{"compound": "Pd3Ni4", "space_group": "R-3m", "system": "FM state", "method": "r²SCAN", "magnetization M [μB/atom]": 0.60}
{"compound": "PdNi3", "space_group": "Cmmm", "system": "-3.6% biaxial strain parallel to (100)", "method": "revPBE", "magnetization M [μB/atom]": 0.56, "measured": "unstrained Ni0.75Pd0.25 (alloy, Fm-3m): saturation moment per atom 0.59 μB"}
{"compound": "NbFe6Si6", "space_group": "P6/mmm", "method": "vdW-DF-cx", "magnetization M [μB/atom]": 0.54}
{"compound": "CsKMoF6", "space_group": "F-43m", "method": "LDA", "magnetization M [μB/atom]": 0.22}
{"compound": "Mn2AlP2", "space_group": "Cmmm", "method": "PBEsol", "magnetization M [μB/atom]": 0.70}
{"compound": "MnFe2Al", "space_group": "I4/mmm", "system": "+1.5% biaxial strain in the (100) plane, other dimensions held", "method": "PBEsol", "magnetization M [μB/atom]": 0.00, "measured": "unstrained MnFe2Al (Fm-3m): saturation moment per atom 0.295 μB (spontaneous magnetisation)"}
{"compound": "Co2Pd", "space_group": "I4/mmm", "method": "r2SCAN+rVV10", "magnetization M [μB/atom]": 1.38}
{"compound": "ReWS3Se", "space_group": "P3m1", "method": "vdW-DF-cx", "magnetization M [μB/atom]": 0.09}